DFT results

We ran r2SCAN+D4 on Li2AlInSe4 in I-4 and found that its average volume per atom is 24.4 Å³ per atom.
We ran r2SCAN+rVV10 on triclinic Zn$_{3}$V$_{2}$O$_{8}$ in P-1 and found that its average volume per atom is 12.1 Å³ per atom.
We ran DFT (PBEsol) on tetragonal BaCdTe$_{2}$ in I-4m2 and found that its average volume per atom is 34.6 Å³ per atom.
We ran MACE-MPA-0 (machine-learned potential) on tetragonal SmBi$_{2}$O$_{4}$Br in P4/mmm and found that its average volume per atom is 18.3 Å³ per atom. Experiment gives it a volume of 17.56 Å³/atom (diffraction).
When PbSe2 in P42/mnm is calculated with vdW-DF3-opt2, the average volume per atom is 31.2 Å³ per atom.
We ran r2SCAN-L on fluorite-type FeSi$_{2}$ and found that its average volume per atom is 12.8 Å³ per atom. When FeSi2 (P4/mmm) is measured, the volume is 12.88 Å³/atom (diffraction).
When NbIrSi in F-43m is calculated with PET-OMAD-S (machine-learned potential), the average volume per atom is 17.1 Å³ per atom. In the lab, NbIrSi (Pnma) shows a volume of 14.76 Å³/atom (diffraction).
We ran MACE-MPA-0 (machine-learned potential) on In2BiSbS6 in Pmn21 and found that its average volume per atom is 25.6 Å³ per atom.